Compound & Symmetry & System & Functional & Remark & Result & observed \\
\hline
tetragonal intermetallic Fe$_{2}$Co$_{3}$Pt$_{7}$Cu$_{2}$ & P4mm & - & PW91 & - & net moment 0.97 μB per atom & - \\
cubic rubidium iodide & Fm$\bar{3}$m & on the lattice of RbBr & hybrid DFT (HSE06) & - & calculated smallest direct gap 5.104 eV & unstrained RbI (rocksalt, Fm-3m): band gap 6.1 eV \\
cubic ordered Ba$_{0.75}$Sr$_{0.25}$Te & Pm$\bar{3}$m & - & DFT (LDA) & - & calculated band gap 1.76 eV & - \\
tetragonal strontium aluminum zirconium oxide SrAl$_{2}$ZrO$_{6}$ & P4/mmm & - & DFT-PBE & - & elastic constant C13 106.4 GPa; elastic constant C33 345.9 GPa; elastic constant C44 142.1 GPa; Poisson's ratio (Hill average) 0.221; longitudinal speed of sound in a polycrystal 8.324 km/s; transverse speed of sound in a polycrystal 4.984 km/s & - \\
rhombohedral ordered GaTe$_{0.25}$Se$_{0.5}$S$_{0.25}$ & R3m & +2.4% biaxial strain in the (0001) plane, other dimensions held & PBE+D3 & - & mean electron mass 0.11 electron masses & - \\
shandite-type Pb$_{2}$Rh$_{3}$Se$_{2}$ & - & - & DFT-PBE & - & energy of formation -0.21 eV per atom & - \\
rhombohedral CMgSSn & R3m & - & PET-MAD-S 1.6 (machine-learned potential) & - & shear modulus (Hill average) 25.08 GPa; Young's modulus (Hill average) 65.31 GPa; elastic constant C11 95.72 GPa; elastic constant C12 45.65 GPa; elastic constant C13 23.55 GPa; elastic constant C33 118.1 GPa & - \\
orthorhombic barium chloride & Pnma & -2.4% biaxial strain in the (001) plane & DFT-PBEsol & - & static permittivity 9.5 & unstrained BaCl2 (Pnma): static permittivity 11.4 (293 K, anhydrous, at 60 MHz) \\
CsPbClI2 & Pmmm & - & DFT-PBEsol & - & mean electron mass 0.76 electron masses & - \\
tetragonal tin silicide SnSi$_{11}$ & P$\bar{4}$m2 & +3% biaxial strain in the (001) plane & DFT-PBEsol & - & lowest optical phonon at the zone centre (negative if imaginary) 66.75 cm⁻¹ & - \\
orthorhombic niobium pentoxide & Pbam & +0.75% biaxial strain in the (010) plane & DFT-PBE & - & calculated band gap 2.42 eV & unstrained Nb2O5 (phase not stated): band gap 3.4 eV (approximate) \\
tetragonal aluminum tantalate & P$\bar{4}$m2 & at 3 GPa & DFT-PBEsol & - & lattice constant a 3.374 Å; lattice constant c 5.069 Å; density 7.823 g/cm³; mean distance to the nearest neighbour 1.906 Å; shortest distance from Al to another atom 1.905 Å & AlTaO4 (alumotantite, Pbcn) at ambient pressure: density 7.47 g/cm³ \\
hexagonal aluminum nitride & P6$_{3}$/mmc & - & PBE+D2 & - & calculated band gap 1.80 eV & AlN (wurtzite, P63mc): band gap 6.2 eV (300 K, direct) \\
wurtzite cadmium sulfide & P6$_{3}$mc & -1% biaxial strain in the (0001) plane & DFT (LDA) & - & calculated smallest direct gap 0.906 eV & unstrained CdS (P63mc): band gap 2.42 eV (bulk) \\
V$_2$W$_2$S$_7$Se & Pm & - & PBE+D3(BJ) & - & mean distance from the V site to its 6 nearest neighbours 2.363 Å & - \\
trigonal hafnium zirconium titanium oxide HfZrTiO$_{6}$ & P3m1 & - & DFT-PBE & without LO-TO splitting & top optical phonon 608 cm⁻¹ & - \\
orthorhombic strontium aluminum titanium oxide SrAl$_{2}$TiO$_{6}$ & Imm2 & - & rigid-ion Morse (force field) & - & volume 10.4 Å³ per atom & - \\
hexagonal rubidium sodium beryllium fluoride RbNaBeF$_{4}$ & P6$_{3}$ & on the lattice of KNaBeF4 & MS2 & - & mean electron mass 0.62 electron masses & - \\
orthorhombic lead cadmium selenide PbCd$_{4}$Se$_{5}$ & Imm2 & -0.75% biaxial strain in the (010) plane & WC & - & hole mass (harmonic mean over directions) 1.915 m_e & - \\
rhombohedral Hg$_{7}$S$_{4}$Se$_{3}$ & R3m & - & Stillinger-Weber (force field) & - & shear modulus (Hill average) 21.67 GPa; Young's modulus (Hill average) 58.10 GPa; elastic constant C11 91.55 GPa; elastic constant C12 47.80 GPa; elastic constant C13 43.03 GPa; elastic constant C33 95.37 GPa & - \\
orthorhombic calcium titanate & Amm2 & - & GW (G₀W₀@PBE) & - & calculated smallest direct gap 4.532 eV & CaTiO3 (orthorhombic perovskite, Pnma): smallest direct gap 3.5 eV (Gamma-Gamma, approximate) \\
monoclinic ordered Cd$_{0.75}$Zn$_{0.25}$S$_{0.25}$Se$_{0.75}$ & Pm & - & revPBE & - & calculated smallest direct gap 0.751 eV & - \\
4H-silicon carbide & - & +3% biaxial strain in the (0001) plane, other dimensions held & GFN1-xTB (tight binding) & - & mean electron mass 0.56 electron masses & unstrained SiC (4H, P63mc): electron mass 0.4 m_e (per valley with 3 valleys, used for Richardson constant on (0001)) \\
CrMoN2 & P-3m1 & - & revPBE & - & density of states within about 0.2 eV of the Fermi level 0.693 states/eV per atom; mean Fermi velocity 4.309 10⁵ m/s & - \\
trigonal ordered PtS$_{0.75}$Se$_{1.25}$ & P3m1 & - & PET-MAD-S 1.6 (machine-learned potential) & doubtful: it includes the strain energy of another functional's geometry & energy of formation -0.44 eV per atom & - \\
SrRuO3 & I4/mcm & +3% uniaxial strain along [110] & CHGNet 0.3.0 (machine-learned potential) & - & volume 12.7 Å³ per atom & unstrained SrRuO3 (Pnma): volume 12.08 Å³/atom (diffraction) \\
monoclinic BiSb$_{3}$Se$_{4}$Te$_{2}$ & Pm & +3% biaxial strain in the (001) plane & PBE+D3 & - & volume 30.8 Å³ per atom & - \\
tetragonal hafnium tin oxide HfSn$_{3}$O$_{8}$ & I$\bar{4}$2m & at 7.5 GPa & optB88-vdW & - & hole mass (harmonic mean over directions) 1.603 m_e & - \\
cubic Heusler GaMn$_{3}$ & - & - & DFT-PBEsol & not the ground state & net moment 0.71 μB per atom & GaMn3 (cubic D0_3, Fm-3m): saturation moment per atom 0.133 μB (film, 300 K, on V-buffered MgO, possible atomic disorder) \\
orthorhombic nickel gallium arsenide Ni$_{2}$GaAs & Pmc2$_{1}$ & +1% biaxial strain in the (001) plane & MACE-MPA-0 (machine-learned potential) & - & energy relative to the unstrained cell 0.937 meV/atom; mean in-plane stress, positive in tension 1.077 GPa & - \\
monoclinic barium hafnium tin oxide Ba$_{4}$HfSnO$_{8}$ & C2/m & - & SevenNet-0 (machine-learned potential) & - & energy of formation -2.80 eV per atom & - \\
Ba3HfTi2O9 & Pmm2 & +2.4% biaxial strain in the (100) plane & vdW-DF & - & calculated band gap 2.11 eV & - \\